Calculated properties

compound  space group  case  theory  result  expt.
monoclinic CuCd(OH)4  P2_1  -  r²SCAN+D4  density 4.54 g/cm³; energy above competing phases 47 meV/atom  -
ThAsSe  P4/nmm  -  DFT-r2SCAN  bulk modulus 91 GPa  -
rhombohedral ZnHfF6  R-3  -  DFT-PBE  density 4.45 g/cm³; energy above competing phases -44 meV/atom; cohesive energy 5.04 eV/atom  -
tetragonal MnAlGe  I4/mmm  -  DFT-r2SCAN  volume 15.7 Å³ per atom  MnAlGe (P4/nmm): volume = 15.15 Å³/atom (diffraction)
rhombohedral LiScGe2O6  R-3  -  DFT-r2SCAN  calculated band gap 4.29 eV  -
hexagonal Sr3OsN3  P6_3/m  -  DFT-r2SCAN  largest atomic moment 0.55 μB; magnetisation 0.00 T; lead of parallel spins over the best other order -36 meV per magnetic atom  -
cubic Fe7Ni  Im-3m  transition: Curie  r²SCAN linear response, mean field  mean-field Curie temperature by linear response 2313 K  -
Tl2Cd3Se4  P42/nnm  -  DFT-HSE06  calculated least direct gap 2.06 eV  -
trigonal Ca2LaH7  P3m1  -  an optimally tuned hybrid (PBE-based)  tuned share of exact exchange at short range 42.1 %; spread of the Wannier function that it's tuned on 1.52 Å²  -
LuCuTe2  P3m1  -  r²SCAN+rVV10  net moment 0.00 μB per atom  -
orthorhombic Na3BO3  Pmmn  -  DFT-HSE06  volume 12.7 Å³ per atom  Na3BO3 (P21/c): volume = 12.18 Å³/atom (diffraction)
tetragonal TiHg  P4/mmm  -  DFT-PBE  net moment 0.00 μB per atom  -